DFT results

## beta-quartz germanium(IV) oxide
HSE06@PBE results
calculated E_gap: 5.2 eV
lab value: GeO2 (rutile, P42/mnm): optical gap = 5.35 eV (direct-allowed transition)

## Li2CuO2 (dilithium cuprate) (Immm, orthorhombic)
PBE0 results
calculated energy separation between the highest filled and lowest empty states: 3.694 eV
largest atomic spin magnetic moment: 0.667 Bohr magnetons
lab value: ordered moment = 0.96 μB (for Cu, with the whole moment ascribed to copper, at 1.5 K, by neutron diffraction, on a powder)

## Na4PBr (R-3m, rhombohedral), Te atom occupying a Br lattice site, 1 of 4 replaced
r2SCAN results
remark: doubtful: it includes the strain energy of another functional's geometry
energy of substitution: 0.8 eV

## TiGeO4 (Cmmm, orthorhombic), (010) slab, 16.3 Å thick
HSE06 results
conduction band minimum below the vacuum level: 6.2 eV

## TiGe2O6 (C2)
PBEsol results
Hill-averaged shear modulus G_H: 15.55 GPa
VRH Young's modulus: 39.43 GPa
highest Γ-point phonon frequency of the simulation cell: 906.9 cm^-1
mixing energy relative to GeO2 and TiO2 in the P3121 structure: -7.657 meV atom⁻¹
Poisson's ratio from the Hill-averaged bulk and shear moduli: 0.268
longitudinal wave velocity of the polycrystalline aggregate: 3.631 km/s

## Ga3PAs2 (Pmn2_1, orthorhombic)
PBEsol results
volume per atom: 22 Å3/atom

## HfZrC2 (R-3m), (11-20) surface, 8.2 Å film
PBEsol results
electronic density of states near the Fermi level (within about 0.2 eV): 0.433 states/eV per atom

## CuSnO2 (P4mm, tetragonal), isolated sheet, 3 ML
PBE+D3(BJ) results
energy of cleavage: 0.4 J/m²